DFT results

We ran GGA-PBE on a neutral Sb-on-Ni antisite (site 2 of 2) in InSbNi2O6 [R3] (40-atom cell) (remark: not the ground state) and found that its net magnetic moment of the simulation cell (spin only) is 13.07 μ_B and its maximum local spin moment is 1.535 μ_B.
We ran EAM (force field) on the (11$\bar{2}$0) surface of rhombohedral CoFe [R$\bar{3}$m, #166] (3.8 Å film) and found that its E$_{surf}$ is 2.0 J/m^2.
When an atomically thin sheet of hexagonal GaTe (3 layers) is calculated with PBE+D3, the E$_{vac}$ − E$_{CBM}$ is 4.2 eV.
When a neutral Si vacancy (next to 2 Si, 3 Ti and 4 Zr) in ZrTiSi2 [Pmc21] (32-atom cell, from the pure elements) is calculated with GGA-PBE, the formation enthalpy is 2.6 eV.
When S substituting for Cl (site 2 of 3) in Na4AgCl5 [Immm] (1 in 15) is calculated with PET-OMat-S+D3(BJ) (machine-learned potential), the substitution energy is 2.4 eV.
We ran GGA-PBEsol on Li8ZrO6 [R-3] and found that its computed width of the largest electronic gap close to E$_{F}$ is 4.959 eV and its computed highest occupied to lowest unoccupied eigenvalue gap is 4.959 eV.
We ran DFT-LDA on the (11-20) surface of Ti2NO [R-3m] (9.0 Å film) and found that its DOS near E$_{F}$ (about ±0.2 eV) is 0.702 states/eV per atom.
When the (11$\bar{2}$0) surface of trigonal AuCoAs$_{2}$ [P$\bar{3}$m1, #164] (7.7 Å film) is calculated with GGA-PBE, the computed band gap is 0.0 eV.
We ran PBE0 on tetragonal ordered Ba$_{0.5}$Sr$_{0.5}$TiO$_{3}$ [P4mm, #99] and found that its computed width of the largest electronic gap close to E$_{F}$ is 4.071 eV and its computed highest occupied to lowest unoccupied eigenvalue gap is 4.071 eV. Measurements on Ba0.5Sr0.5TiO3 (alloy, Pm-3m) find a band gap of 3.46 eV (film, optical absorption edge).
We ran revPBE+D3(BJ) on the (1 1 0) surface of cubic diamond (C) (15.1 Å film, hydrogen-capped) and found that its computed band gap is 1.9 eV. Experimentally, bulk C (diamond, Fd-3m) has a band gap of 5.45 eV.
When Al4GaAsSb4 [Cm] is calculated with LAK, the energy of mixing ΔE$_{mix}$ (reference states: Ga$_{5}$AsSb$_{4}$ and Al$_{5}$AsSb$_{4}$, both in space group Cm) is 9.076 meV/atom.
We ran GGA-PBE on As substituting for S in a sheet of GaS (1 in 18) (remark: doubtful) and found that its net magnetic moment of the simulation cell (spin only) is 1 μ_B.
When trigonal ordered NbS$_{1.5}$Se$_{0.5}$ [P3m1, #156] is calculated with PBE+D3(BJ) (remark: doubtful), the DOS near E$_{F}$ (about ±0.4 eV) is 0.687 states/eV per atom.
We ran MACE-MPA-0 (machine-learned potential) on orthorhombic Sc$_{2}$Ta$_{2}$GaAs [F222, #22] and found that its E$_{f}$ is -0.4 eV atom⁻¹.
When the (0001) surface of beta-Ge3N4 [P63/m] (4.7 Å film) is calculated with HSE06@PBE, the VBM depth below vacuum is 6.9 eV.
When the (1 0 0) surface of orthorhombic TaNbO$_{5}$ [Pmn2$_{1}$, #31] (3.8 Å film) is calculated with GGA-PBEsol, the VBM depth below vacuum is 6.8 eV.
We ran PBE0 on rhombohedral AgTaO$_{3}$ [R$\bar{3}$c, #167] and found that its computed band gap is 4.0 eV.
We ran GGA-PBE on the (1 0 0) surface of tetragonal Ti$_{4}$NbN$_{5}$ [I4/m, #87] (13.5 Å film) and found that its E$_{surf}$ is 1.7 J/m^2.
We ran MACE-MPA-0+D3(BJ) (machine-learned potential) on a neutral In-on-P antisite (next to 2 Ga and 2 In) in In3GaP2As2 [Pmm2] (32-atom cell, from the pure elements) and found that its formation enthalpy is 1.6 eV.
When tetragonal SiV$_{2}$MoO$_{10}$ [P$\bar{4}$, #81] is calculated with vdW-DF-C09, the mean atomic volume is 12 A^3/atom.
We ran DFT-LDA on the (100) surface of TaSiAs [P4/nmm] (7.0 Å film) (remark: doubtful: it includes the strain energy of another functional's geometry) and found that its E$_{surf}$ is 2.2 J/m^2.
We ran GGA-PBE on the (1 1 1) surface of CaF2-type CoSi$_{2}$ (12.2 Å film) and found that its DOS near E$_{F}$ (about ±0.2 eV) is 0.507 states/eV per atom.
We ran r²SCAN on tetragonal PbO (remark: doubtful: it includes the strain energy of another functional's geometry) and found that its E$_{f}$ is -1.3 eV atom⁻¹. As measured, it has a formation enthalpy of -218.99 kJ/mol (α, red, tetragonal, 298.15 K).
We ran GGA-PBE on Si3GeCSn [P1] (remark: doubtful: it includes the strain energy of another functional's geometry) and found that its energy of mixing ΔE$_{mix}$ (reference states: Si$_{3}$Ge$_{2}$Sn and Si$_{3}$C$_{2}$Sn, both in space group Cm) is -3.806 meV/atom.